Simulation summary

crystal, space group, case, functional, remark, theoretical band gap [eV], experimental value
In2BrI, Amm2, "isolated sheet, 1L", HSE06@PBE, -, 2.52, -
Sc3Al2N5, I4/mmm, -, r2SCANh, -, 1.32, -
Au2Al, -, "film, in (110) orientation,, approximately 9 Å thick, with Zn on the outermost Al sites", DFT-PBE, -, 0.00, -
CdZn4Se5, I-4m2, "(100) slab, 4.0 Å thick layer", DFT-PBEsol, -, 2.13, "Cd0.2Zn0.8Se (alloy, zincblende, F-43m): band gap = 2.37 eV (film, 300 K, spectroscopic ellipsometry)"
GaAlSb2, P-4m2, -, HSE06@PBE, -, 0.93, -
rhombohedral potassium metaniobate, R3m, -, hybrid DFT (HSE06), -, 3.79, -
Pb2SSe, R-3m, "(11-20) slab, 10.6 Å thick layer", hybrid DFT (HSE06), -, 0.47, "bulk PbS0.5Se0.5 (alloy, Fm-3m): band gap = 0.33 eV (300 K)"
WMoSi4, P4/mmm, "(101) slab, 11.9 Å thick layer", DFT-PBE, -, 0.00, -
Sc2InN3, P-3m1, "(10-10) surface, 11.2 Å film", DFT (r2SCAN), -, 0.43, -
costibite cobalt sulfoantimonide, Pmn21, "(100) slab, 9.0 Å thick layer", DFT (r2SCAN), -, 0.00, "bulk CoSbS (phase not stated): band gap = 0.69 eV (from high-temperature resistivity, resistivity Arrhenius fit)"
CdO, F-43m, "(110) surface, 5.5 Å film", hybrid DFT (HSE06), -, 1.94, "bulk CdO (rock-salt, Fm-3m): band gap = 0.8 eV (298 K, indirect)"
CdHgTe2, P3m1, -, PBE+D3(BJ), -, 0.18, -
Zn2STe, R3m, "(11-20) slab, 6.1 Å thick layer", HSE06@PBE, -, 2.58, bulk ZnS0.5Te0.5 (alloy): band gap = 2.36 eV
CdZnTe2, R3m, "(11-20) slab, 4.5 Å thick layer", PW91, -, 2.11, -
Mg2Zn2SeTe3, Pm, -, DFT-PBE, -, 0.85, -
Nb2HfO6, P42/mnm, "(001) slab, 17.9 Å thick layer", hybrid DFT (HSE06), "doubtful: the cells may differ in a second way, such as a distortion that only some of them made, so their differences needn't come from the stated change", 1.50, -
ZrSSe, P-3m1, "isolated sheet, 1L", PBE0@PBE, -, 2.28, "ZrSSe (P-3m1): band gap = 1.46 eV (single crystal, n-type, approximate)"
In2O3, -, "(0001) film, about 10 Å thick, with Y for the outermost In", DFT-PBE, -, 1.91, -
TiNbN2, P-6m2, -, DFT-PBE, -, 0.00, -
sinoite (disilicon dinitride oxide), -, "(110) slab, 18.8 Å thick layer", RPBE+D3, -, 3.83, -
SnPbSi4C2Ge4, Cm, -, SCAN, -, 0.00, -
MgZnS2, Pmc21, -, PBE0@PBE, -, 4.46, -
GeTe, -, "(100) film, about 12 Å thick, with Pb for the outermost Ge", rev-vdW-DF2, -, 0.43, -
3C-carborundum, F-43m, "(110) slab, d_slab = 15.5 Å, hydrogen termination", hybrid DFT (HSE06), -, 2.61, "bulk SiC (3C, F-43m): band gap = 2.42 eV (indirect, cryogenic temperature)"